Computed values

Q: What does HSE06 give for a neutral vacancy on the indium sublattice (site 2 of 4) in ordered InP$_{0.5}$As$_{0.5}$ (Cc) (32-atom cell, from the pure elements) (remark: doubtful: it includes the strain energy of another functional's geometry)?
A: The defect formation energy is 5.10 eV.

Q: What does SevenNet-l3i5+D3(BJ) (machine-learned potential) give for β-PbO (Pbcm)?
A: The average volume per atom is 19.6 Å^3/atom.
Experimentally, PbO (Pbcm) has a volume of 19.30 Å³/atom (diffraction).

Q: What does OFR2 give for La$_{2}$ZrPd$_{9}$ (P4/mmm)?
A: The N(E) within ~0.4 eV of E$_{F}$ is 0.234 states/eV per atom.

Q: What does HSE06 give for the (101) surface of PdNiSn4 (P4/mmm) (3.7 Å film) (remark: doubtful: it includes the strain energy of another functional's geometry)?
A: The surface formation energy is 0.65 J/m².

Q: What does HSE06 give for a neutral vacancy on the cesium sublattice (site 2 of 3) in ordered Cs$_{1.5}$Rb$_{0.5}$Te (P$\bar{4}$m2) (24-atom cell, from the pure elements) (remark: doubtful: it includes the strain energy of another functional's geometry)?
A: The defect formation energy is 2.83 eV.

Task: estimate the rVV10 result for a two-dimensional structure of CuNb$_{2}$Se$_{6}$ (C2/m) (1 layer).
Answer: N(E) within ~0.2 eV of E$_{F}$ 0.399 states/eV per atom

Task: estimate the HSE06 result for the (11-20) surface of Cd3ZnSTe3 (R3m) (8.8 Å film).
Answer: electron affinity χ 3.66 eV

Task: estimate the HSE06 result for a zirconium-on-magnesium substitution in chalcopyrite MgSiP$_{2}$ (I$\bar{4}$2d) (1 in 10).
Answer: calculated largest E$_{g}$ near the Fermi energy 1.307 eV, calculated ε(lowest unoccupied) − ε(highest occupied) 0.290 eV, M$_{tot}$ per cell 2 μB and largest local spin magnetic moment μ$_{spin}$ 0.942 μB
Measurements on undoped MgSiP2 (chalcopyrite, I-42d) find a band gap of 2.03 eV (298 K, pseudodirect, E perpendicular to c, photoconductivity).

Task: estimate the MACE-MPA-0 (machine-learned potential) result for SrLa$_{2}$P (R3m).
Answer: average volume per atom 38.8 Å^3/atom

Q: What does PBEsol give for ordered VNi$_{4}$Al$_{0.5}$Ga$_{0.5}$ (P$\bar{1}$) (remark: doubtful: it relaxed to a cell whose proportions differ from the given one's by over 8%)?
A: The isotropic aggregate V$_{P}$ is 6.245 km/s, the shear sound speed (polycrystalline) is 3.169 km/s and the Debye temperature derived from elastic moduli is 473.6 K.

Q: What does r2SCAN give for RbIrPoO6 (P312)?
A: The net magnetic moment μ is 0.22 μB per atom.

Q: What does PET-OMat-S (machine-learned potential) give for Pt2SeS3 (P-3m1) (remark: doubtful: it includes the strain energy of another functional's geometry)?
A: The formation energy per atom is -0.37 eV/atom.

Q: What does PBEsol give for RuCo$_{4}$Al$_{2}$Si$_{3}$ (Amm2)?
A: The mass density is 7.087 g/cm3, the mean NN distance is 2.401 Å, the lattice parameter along the a axis is 2.830 Å, the b is 3.966 Å, the unit-cell edge length c is 19.83 Å and the mean bond length at the Al site for 8-fold coordination is 2.450 Å.

Q: What does r2SCAN give for CaLaCuTe$_{3}$ (P2$_{1}$/m)?
A: The electron effective mass m* is 0.46 m_0.

Q: What does r2SCAN give for a neutral vacancy on the iron sublattice in MnFe$_{2}$Ni (I4/mmm) (36-atom cell) (remark: doubtful: it relaxed to a cell whose proportions differ from the given one's by over 8%)?
A: The N(E) within ~0.4 eV of E$_{F}$ is 0.765 states/eV per atom, the DOS spin polarization near E$_{F}$ is -53.97 %, the M$_{tot}$ per cell is 85.9 μB and the largest local spin magnetic moment μ$_{spin}$ is 3.602 μB.

Q: What does PET-OMat-S (machine-learned potential) give for neutral antisite bismuth on the silver sublattice (site 2 of 2) in MgAg$_{6}$Bi (P$\bar{6}$m2) (24-atom cell, from the pure elements)?
A: The defect formation energy is 0.30 eV.

Task: estimate the MACE-MPA-0 (machine-learned potential) result for FePtNi$_{2}$ (I$\bar{4}$m2).
Answer: G$_{H}$ 95.55 GPa, E$_{VRH}$ 249.2 GPa, c$_{11}$ 300.7 GPa, c$_{12}$ 174.3 GPa, c$_{13}$ 170.3 GPa and c$_{33}$ 279.6 GPa

Q: What does HISS give for SrRh$_{2}$SiAs (I4mm)?
A: The N(E) within ~0.4 eV of E$_{F}$ is 0.316 states/eV per atom.

Q: What does v2-sregTM give for a gallium-on-calcium substitution in scheelite-type CaMoO$_{4}$ (I4$_{1}$/a) (1 in 4)?
A: The M$_{tot}$ per cell is 1.001 μB and the largest local spin magnetic moment μ$_{spin}$ is 0.375 μB.

Q: What does rev-vdW-DF2 give for InTe (C2/m)?
A: The G$_{H}$ is 11.85 GPa, the E$_{VRH}$ is 30.01 GPa and the ν$_{H}$ is 0.267.

Task: estimate the r2SCAN result for Na2CdSiSeS3 (Cm).
Answer: harmonic mean of the directional hole effective masses 0.956 m_0 and formation energy referenced to the I$\bar{4}$2m phases of Na$_{2}$CdSiSe$_{4}$ and Na$_{2}$CdSiS$_{4}$ 1.775 meV per atom

Q: What does r2SCAN give for ordered AlAs$_{0.25}$Sb$_{0.75}$ (P3m1)?
A: The electron effective mass m* is 0.15 m_0.

Q: What does r2SCAN+SOC give for a neutral Ga interstitial in InGaB2P4 (Amm2) (32-atom cell, from the pure elements) (remark: doubtful: it includes the strain energy of another functional's geometry)?
A: The defect formation energy is 3.26 eV.

Q: What does HSE06 give for an indium-on-tin substitution in ZnSnBi$_{2}$ (I$\bar{4}$2d) (1 in 8) (remark: doubtful: it includes the strain energy of another functional's geometry)?
A: The substitutional energy is 0.00 eV.